Computed values

Calculations on CuAsO4 in I-4, #82 with DFT-PBEsol yield a cell volume per atom of 12.9 Å³ per atom.

With DFT-PBEsol, we obtain for Ni2Ce3O6 in I4/mmm, #139 a cell volume per atom of 12.4 Å³ per atom.

With DFT-HSE06, we obtain for PbCdCu2S2Se2 in Fmm2, #42 a cell volume per atom of 23.8 Å³ per atom.

With DFT-r2SCAN, we obtain for LiRh2NiC in P4/mmm a cell volume per atom of 11.9 Å³ per atom.

With PET-OMAD-S+D3(BJ) (machine-learned potential), we obtain for Ag4TiTe4 in I-42m a cell volume per atom of 27.0 Å³ per atom.

With MACE-MPA-0 (machine-learned potential), we obtain for TiHfGaAl in Pmmm a cell volume per atom of 17.0 Å³ per atom.

With r2SCAN+D3(BJ)-ATM, we obtain for NaAlH4 in Cmcm a cell volume per atom of 12.7 Å³ per atom. In the lab, NaAlH4 (I41/a) shows a volume of 11.92 Å³/atom (diffraction).

With DFT-r2SCAN, we obtain for AgTlI2 in I4/mcm a cell volume per atom of 34.4 Å³ per atom. In the lab, AgTlI2 (I4/mcm) shows a volume of 33.30 Å³/atom (diffraction).

With DFT-PBEsol, we obtain for Ag7Sn in Fm-3m (+1% biaxial strain in the (111) plane) a cell volume per atom of 17.6 Å³ per atom.

Calculations on CoIrMnGe in F-43m, #216 (at 9 GPa) with DFT-HSE06 yield a cell volume per atom of 12.7 Å³ per atom.

With MACE-MPA-0+D3(BJ) (machine-learned potential), we obtain for Be2SeTe in I-42d, #122 (+0.75% biaxial strain in the (100) plane) a cell volume per atom of 19.7 Å³ per atom.

Calculations on ZnMoNbTi in P4mm, #99 with DFT (LDA) yield a cell volume per atom of 15.2 Å³ per atom.

With MACE-MPA-0+D3(BJ) (machine-learned potential), we obtain for GaLiSi2O6 in C222, #21 a cell volume per atom of 13.6 Å³ per atom. Experimentally, GaLiSi2O6 (P21/c) has a volume of 10.04 Å³/atom (175 K, diffraction).

Calculations on Be3CdTe4 in Pmm2, #25 with DFT-r2SCAN yield a cell volume per atom of 25.4 Å³ per atom.

Calculations on La3AsS2 in Immm, #71 with DFT-r2SCAN yield a cell volume per atom of 27.0 Å³ per atom.

Calculations on Al2InBN4 in P-42m, #111 (+1.2% uniaxial strain along [001]) with DFT-PBEsol yield a cell volume per atom of 10.3 Å³ per atom.

With DFT-HSE06, we obtain for BaCaZn2Ge2 in Imm2 a cell volume per atom of 25.2 Å³ per atom.

With AM05, we obtain for SrBaSi in F-43m, #216 a cell volume per atom of 38.9 Å³ per atom.

With rVV10, we obtain for PCl3 in P-1, #2 a cell volume per atom of 27.4 Å³ per atom.

With MS2, we obtain for NiGe in P63/mmc a cell volume per atom of 13.5 Å³ per atom. When NiGe (Pnma) is measured, the volume is 13.40 Å³/atom (diffraction).

With MS-PBEl, we obtain for L12 Ir3Hf a cell volume per atom of 15.0 Å³ per atom. In the lab, it shows a volume of 15.13 Å³/atom (diffraction).

With DFT-HSE06, we obtain for Pb2BeMgAs4 in I-4, #82 a cell volume per atom of 26.0 Å³ per atom.

Calculations on BaMnSb in P4/nmm with HSEsol (remark: not the ground state) yield a cell volume per atom of 29.5 Å³ per atom.

With HISS, we obtain for NiFe3B2 in Fmm2, #42 a cell volume per atom of 9.2 Å³ per atom.

With Tersoff (force field), we obtain for Si7C in P-4m2, #115 (at 10 GPa) (remark: doubtful: it relaxed to a cell whose proportions differ from the given one's by over 8%) a cell volume per atom of 15.9 Å³ per atom.

With DFT-PBEsol, we obtain for GeSi3 in R-3, #148 a cell volume per atom of 18.6 Å³ per atom.

With DFT-r2SCAN, we obtain for Zn2CdMgS4 in P-42m, #111 (-1% biaxial strain in the (001) plane) a cell volume per atom of 21.5 Å³ per atom.

Calculations on HgZn4SSe4 in R3m (+1% biaxial strain in the (10-10) plane) with DFT-PBEsol yield a cell volume per atom of 23.1 Å³ per atom.

With DFT (LDA), we obtain for stannite SnCdCu2Se4 in I-42m, #121 a cell volume per atom of 23.5 Å³ per atom. Measurements on SnCdCu2Se4 (I-42m) find a volume of 24.26 Å³/atom (diffraction).

Calculations on TiSiO4 in I-4, #82 (+1.5% biaxial strain in the (001) plane) with MACE-MPA-0 (machine-learned potential) (remark: doubtful: it relaxed to a cell whose proportions differ from the given one's by over 8%) yield a cell volume per atom of 20.6 Å³ per atom.

Calculations on Ag3Au in I4/mmm, #139 with DFT-PBEsol yield a cell volume per atom of 16.7 Å³ per atom.

With vdW-DF-cx, we obtain for CsCl-type AlRu (+0.5% biaxial strain in the (110) plane) a cell volume per atom of 13.5 Å³ per atom. Measurements on unstrained AlRu (Pm-3m) find a volume of 13.39 Å³/atom (diffraction).